{"compound": "K3Fe2GaO6", "space_group": "P21, no. 4", "method": "HSE06 hybrid DFT", "calculated energy gap [eV]": 4.40}
{"compound": "Ti5Ni8Ga3", "space_group": "Pm-3m", "system": "(110) surface, no spin", "method": "DFT (PBEsol)", "E_surf [J/m^2]": 1.84}
{"compound": "Zn2N", "space_group": "Ia-3", "method": "r2SCAN meta-GGA", "density ρ [g/cc]": 6.38, "energy relative to competing phases [meV/atom]": 175, "crystal binding energy relative to isolated atoms [eV/atom]": 2.43, "density of states at the Fermi energy [per eV per atom]": 0.15}
{"compound": "K3Rh2", "space_group": "P4/nmm, no. 129", "method": "r2SCAN meta-GGA", "density ρ [g/cc]": 2.50, "energy relative to competing phases [meV/atom]": 253, "crystal binding energy relative to isolated atoms [eV/atom]": 2.43, "density of states at the Fermi energy [per eV per atom]": 0.74}
{"compound": "Na4MgWO6", "space_group": "C2/c, no. 15", "method": "r2SCAN+rVV10", "bulk modulus K [GPa]": 95}
{"compound": "LiLa3HfTiO9", "space_group": "Pc, no. 7", "method": "r2SCAN meta-GGA", "enthalpy of formation [eV/atom]": -3.56}
{"compound": "Fe3CoN", "space_group": "P4/mmm, no. 123", "method": "r2SCAN meta-GGA", "density ρ [g/cc]": 7.45, "energy relative to competing phases [meV/atom]": 118, "crystal binding energy relative to isolated atoms [eV/atom]": 4.74, "density of states at the Fermi energy [per eV per atom]": 0.66}
{"compound": "Sr2La2FeTi3SiN7", "space_group": "P21/m, no. 11", "method": "r2SCAN meta-GGA", "maximum local moment m_max [μ_B]": 2.32, "magnetization [T]": 0.00, "magnitude of the spin polarisation P at the Fermi energy [%]": 0.00}
{"compound": "BaIr2", "space_group": "P4332", "method": "r2SCAN meta-GGA", "cell volume per atom [Å³ per atom]": 25.6}
{"compound": "Ti2BS", "space_group": "P63/mmc, no. 194", "system": "(0001)-oriented surface", "method": "DFT (PBEsol)", "E_vac − EF [eV]": 5.04}
{"compound": "Zn3InAlN4", "space_group": "P63mc, no. 186", "method": "r2SCAN meta-GGA", "calculated minimum direct energy gap [eV]": 0.24}
{"compound": "LiCaSi2", "space_group": "Pnma, no. 62", "method": "r2SCAN+rVV10", "cell volume per atom [Å³ per atom]": 20.0, "measured": "volume 20.26 Å³/atom (diffraction)"}
{"compound": "RbBi2VO6", "space_group": "Cc, no. 9", "method": "r2SCAN+rVV10", "calculated energy gap [eV]": 3.12}
{"compound": "MgSn5N4", "space_group": "P3m1, no. 156", "method": "r2SCAN+rVV10", "enthalpy of formation [eV/atom]": -0.17}
{"compound": "MgScN", "space_group": "P3m1, no. 156", "method": "r2SCAN meta-GGA", "cell volume per atom [Å³ per atom]": 15.1}
{"compound": "SrMn3Sb2O9", "space_group": "P63/mcm, no. 193", "method": "r2SCAN+U", "net magnetization [μB per atom]": 0.00}